Computed values

Q: What does r2SCAN meta-GGA give for MgYAlPb2 [P3m1, trigonal]?
A: The enthalpy of formation is -0.29 eV/atom.

Q: What does rSCAN give for ordered Ge2.5Si0.5N4 [F-43m, cubic] (remark: doubtful: it includes the strain energy of another functional's geometry)?
A: The enthalpy of formation is -0.23 eV/atom.

Q: What does DFT (PBEsol) give for TiNb2AlC2 [P63/mmc, hexagonal]?
A: The enthalpy of formation is -0.74 eV/atom.

Task: estimate the r2SCAN+rVV10 result for Ti3C2 [R-3m, rhombohedral].
Answer: enthalpy of formation -0.90 eV/atom

Q: What does r2SCAN+D3(BJ) give for LuAuSi [P63/mmc, hexagonal] (remark: doubtful: it includes the strain energy of another functional's geometry)?
A: The enthalpy of formation is -0.82 eV/atom.

Q: What does MACE-MPA-0+D3(BJ) (machine-learned potential) give for H2InI5 [P1]?
A: The enthalpy of formation is -0.55 eV/atom.

Task: estimate the HSE06 hybrid DFT result for Ir2CoAl3 [P4/mmm, tetragonal].
Answer: enthalpy of formation -0.99 eV/atom

Q: What does HSE06 hybrid DFT give for Nb8Cu [I4/mmm, tetragonal]?
A: The enthalpy of formation is 0.05 eV/atom.

Q: What does r2SCAN meta-GGA give for ZrSi2C3 [I-4m2, tetragonal]?
A: The enthalpy of formation is -0.13 eV/atom.

Q: What does r2SCAN meta-GGA give for K2HfRuO6 [Fm-3m, cubic] (remark: doubtful: the cells may be in different spin or electronic states, so their differences needn't come from the stated change)?
A: The enthalpy of formation is -2.13 eV/atom.

Task: estimate the LAK result for Zr2Pd3Ag [P4mm, tetragonal].
Answer: enthalpy of formation -0.55 eV/atom

Task: estimate the r2SCAN+D3(BJ) result for CaNa2S2 [P-3m1, trigonal].
Answer: enthalpy of formation -1.78 eV/atom

Task: estimate the r2SCAN meta-GGA result for Cs2NaGaH6 [Fm-3m, cubic].
Answer: enthalpy of formation -0.22 eV/atom

Q: What does DFT-LDA give for GeHf3C3Sn [Pmm2, orthorhombic] (remark: doubtful: it includes the strain energy of another functional's geometry)?
A: The enthalpy of formation is 0.02 eV/atom.

Q: What does MACE-MPA-0 (machine-learned potential) give for MoIr [Cmmm, orthorhombic]?
A: The enthalpy of formation is -0.20 eV/atom.

Task: estimate the PET-MAD-S 1.6 (machine-learned potential) result for Cd2HgZnS4 [P-4m2, tetragonal].
Answer: enthalpy of formation -0.71 eV/atom

Q: What does r2SCAN meta-GGA give for Hf4AlC2Te [P-6m2, hexagonal]?
A: The enthalpy of formation is -0.84 eV/atom.

Q: What does MACE-MPA-0 (machine-learned potential) give for Zr5CN4 [P-6m2, hexagonal]?
A: The enthalpy of formation is -1.15 eV/atom.

Q: What does DFT (PBEsol) give for Au4Ag [I4/mmm]?
A: The enthalpy of formation is -0.02 eV/atom.

Q: What does MACE-MPA-0 (machine-learned potential) give for ScSbO4 [P21/c, monoclinic]?
A: The enthalpy of formation is -2.50 eV/atom.

Task: estimate the r2SCAN meta-GGA result for Hf4Si2AsPTe4 [I-42m, tetragonal] (remark: doubtful: it includes the strain energy of another functional's geometry).
Answer: enthalpy of formation -0.86 eV/atom

Task: estimate the HSE06 hybrid DFT result for Ca4GeSe5 [I4].
Answer: enthalpy of formation -1.78 eV/atom

Task: estimate the N12 result for Sr3AsCl3 [Pm-3m].
Answer: enthalpy of formation -1.89 eV/atom

Task: estimate the SevenNet-0 (machine-learned potential) result for Ga4AlSb3As2 [Imm2, orthorhombic].
Answer: enthalpy of formation -0.22 eV/atom

Q: What does RPA@r2SCAN give for Ti2N [R-3m, rhombohedral]?
A: The enthalpy of formation is -1.24 eV/atom.
As measured, Ti2N (P42/mnm) has a formation enthalpy of -397.4 kJ/mol, or -1.373 eV/atom (handbook value quoted as experimental).

Q: What does r2SCAN meta-GGA give for CdLa3Y2 [P4/mmm]?
A: The enthalpy of formation is -0.09 eV/atom.

Task: estimate the r2SCAN meta-GGA result for Pb7SnTe8 [P4/mmm, tetragonal].
Answer: enthalpy of formation -0.47 eV/atom

Task: estimate the rSCAN result for Li2RhO2F [P-3m1, trigonal] (remark: doubtful: it includes the strain energy of another functional's geometry).
Answer: enthalpy of formation -1.94 eV/atom

Task: estimate the PBEsol+D3 result for SrTlO6I [P312, trigonal].
Answer: enthalpy of formation -1.17 eV/atom

Q: What does DFT-LDA give for Ti4IrAu [P4/mmm, tetragonal]?
A: The enthalpy of formation is -0.57 eV/atom.

Q: What does PET-OMat-S (machine-learned potential) give for PdAuCoSn2 [P3m1, trigonal]?
A: The enthalpy of formation is -0.16 eV/atom.

Task: estimate the MS-B86bl result for Cu3NiAl8 [Pm-3m, cubic].
Answer: enthalpy of formation -0.26 eV/atom